First-principles data

Au$_4$GeSiSb$_4$ [Amm2] by DFT (PBE) => DOS within ~0.2 eV of E$_F$ 0.384 states/eV per atom
PtNiGeSi [P2$_1$/m] by DFT (PBEsol) => DOS within ~0.2 eV of E$_F$ 0.373 states/eV per atom
intermetallic WMoIr2Co4 [Amm2], shear strain of +2.4% between the [001] and [100] directions by DFT (PBEsol) => DOS within ~0.2 eV of E$_F$ 0.793 states/eV per atom, spin polarization near the Fermi level 7.93 %, largest single-site spin moment (m$_{max}$) 0.530 μB, strain energy per atom 2.903 meV/atom, shear component of the stress tensor 3.138 GPa
VAu4 [I4/m], -1.2% biaxial strain in the (110) plane by DFT (PBEsol) => DOS within ~0.2 eV of E$_F$ 0.976 states/eV per atom, spin polarization near the Fermi level 70.73 %, largest single-site spin moment (m$_{max}$) 1.830 μB; vs expt.: unstrained VAu4 (I4/m): ordered moment = 1 μB (for V, pulsed-field magnetization)
hcp Zn [P6$_3$/mmc], at 6 GPa by SCAN => DOS within ~0.2 eV of E$_F$ 0.160 states/eV per atom, mean magnitude of the group velocity on the Fermi surface 15.21 10⁵ m/s
Ti$_3$NiSi$_4$ [Pm] by r2SCAN meta-GGA => DOS within ~0.2 eV of E$_F$ 0.539 states/eV per atom
ScMn$_2$Sb$_2$ [P$\bar{3}$m1] by DFT (PBEsol) => DOS within ~0.2 eV of E$_F$ 0.786 states/eV per atom, largest single-site spin moment (m$_{max}$) 3.375 μB
rock-salt InAs [Fm$\bar{3}$m], +1.6% uniaxial strain along [110] by WC => DOS within ~0.2 eV of E$_F$ 0.564 states/eV per atom, mean magnitude of the group velocity on the Fermi surface 8.390 10⁵ m/s